DFT results

HSEsol gives Na₂Zn₃(SeO₃)₄ [#15] a volume of 14 Å3/atom. When it is measured, the volume is 14.16 Å³/atom (293 K, diffraction).
PBE0 gives rock-salt CoO [Fm-3m] a Co spin moment of 2.61 μB. As measured, it has an ordered moment of 3.8 μB (rock salt, for Co).
r2SCAN+D4 gives neodymium hexaboride (NdB₆) [#221] a modulus of elasticity in shear (isotropic) of 121 GPa, a Young's modulus of a randomly oriented polycrystal of 298 GPa, a ν_iso of 0.231, a single-crystal elastic constant C11 of 494 GPa, a single-crystal elastic constant C12 of 29.8 GPa and a single-crystal elastic constant C13 of 29.8 GPa. Experiment gives it a C11 of 469 GPa (single crystal, 200 K, ultrasonic) and a C12 of 73 GPa (single crystal, 200 K, ultrasonic).
DFT-r2SCAN gives cubic yttrium oxide [#206] an E_f of -3.9 eV atom⁻¹. When Y2O3 (Ia-3) is measured, the formation enthalpy is -455.4 kcal/mol, or -3.95 eV/atom (cubic, 298 K).
HSEsol predicts that marcasite-type FeSe2 [Pnnm] has a single-crystal elastic constant C33 of 246 GPa, a single-crystal elastic constant C44 of 81.0 GPa and a single-crystal elastic constant C66 of 130 GPa.
HSE06+D3 gives jamesonite Pb₄FeSb₆S₁₄ (remark: D3 may have made this false) an a-axis lattice constant of 3.960 angstrom, a unit-cell parameter b of 18.779 angstrom, a unit-cell edge length c of 15.397 angstrom and a β of 91.50 °.
AM05 predicts that YbAs [Fm-3m] has a modulus of elasticity in shear (isotropic) of 32.5 GPa, a Young's modulus of a randomly oriented polycrystal of 83.2 GPa, a ν_iso of 0.280, a single-crystal elastic constant C11 of 162 GPa, a single-crystal elastic constant C12 of 13.5 GPa and a single-crystal elastic constant C13 of 13.5 GPa. When YbAs (Fm-3m) is measured, the C11 is 250.5 GPa (NaCl structure, single crystal, Brillouin scattering) and the C12 is 147.8 GPa (NaCl structure, single crystal, Brillouin scattering).
r2SCAN0 gives B1 potassium fluoride (remark: of the electrons alone, at long wavelengths) a refractive index of 1.37 and a Δn of 0.000. In experiments on it, the refractive index is 1.38 (cubic, single crystal, at 300 nm, 298 K).
HSE06+D3 predicts that SrMgF4 [P21] has an E_f of -3.9 eV atom⁻¹.
r2SCAN+D4 gives NbCo₃ [#186] a magnetic moment per atom of 1.2 μB per atom. As measured, NbCo3 (C15, Fd-3m) has a saturation moment per atom of 0.128 μB.
revTPSS gives Al2W3O12 [Pbcn] a modulus of elasticity in shear (isotropic) of 40.9 GPa, a Young's modulus of a randomly oriented polycrystal of 98.9 GPa, a ν_iso of 0.210, a single-crystal elastic constant C11 of 89.0 GPa, a single-crystal elastic constant C12 of 19.3 GPa and a single-crystal elastic constant C13 of 18.2 GPa.
RPBE gives β-NbPt₃ an a-axis lattice constant of 4.954 angstrom, a unit-cell parameter b of 5.633 angstrom, a unit-cell edge length c of 9.444 angstrom and a β of 100.67 °. Experimentally, it has b = 5.537 Å (on the paper's own axes).
BEEF-vdW gives MnI2 [P-3m1] (remark: in its own antiferromagnetic order) a magnetic moment per atom of 0.0 μB per atom.
r2SCAN0 gives wurtzite AlN [P63mc] (on the r2SCAN structure) a calculated smallest valence-to-conduction band separation at the same k-point of 6.74 eV. Experiment gives AlN (P63mc) a band gap of 6.0 eV (hexagonal).
r2SCAN+rVV10 gives In₂BP₃O₁₂ [#176] a cohesive energy E_coh of 5.49 eV atom⁻¹.
DFT-HSE06 predicts that manganese phosphorus triselenide (MnPSe₃) [#148] has an a-axis lattice constant of 6.406 angstrom and a unit-cell edge length c of 22.587 angstrom. In experiments on it, a = 6.394, c = 20.019 Å (100 K).
r2SCAN+D4 gives spinel mercury chromium selenide a volume of 22 Å3/atom.
DFT-HSE06 gives zinc-blende CdTe [F-43m] a highest Γ-point phonon frequency including LO-TO splitting of 163 cm-1 and a LO phonon frequency at Γ of 163 cm-1. Experiment gives it a zone-centre LO phonon of 162 cm⁻¹ (Raman).
r2SCANh gives cesium silver bismuth chloride double perovskite [#225] a single-crystal elastic constant C33 of 45.9 GPa, a single-crystal elastic constant C44 of 8.8 GPa and a single-crystal elastic constant C66 of 8.8 GPa. When it is measured, the C44 is 8.6 GPa (give or take 1, at 293 K, by Brillouin light scattering, on a single crystal).
DFT-r2SCAN predicts that B1 lanthanum phosphide has an a-axis lattice constant of 6.072 angstrom. In the lab, it shows a = 6.025 Å (NaCl type).
DFT-PBE predicts that NbS₂Cl₂ [#12] (remark: it relaxed far from the starting structure) has a volume of 27 Å3/atom. As measured, it has a volume of 21.90 Å³/atom (diffraction).
rVV10 predicts that indium niobate (InNbO₄) [#13] has an E_f of -2.4 eV atom⁻¹.
LAK gives Cs₅P₅Se₁₂ [#81] an a-axis lattice constant of 14.256 angstrom and a unit-cell edge length c of 7.631 angstrom. Experiment gives it a = 13.968, c = 7.546 Å (292 K, diffraction).
DFT-r2SCAN gives thiospinel zinc thiochromite (remark: without LO-TO splitting) a maximum zone-center phonon frequency (no LO-TO splitting) of 386 cm-1.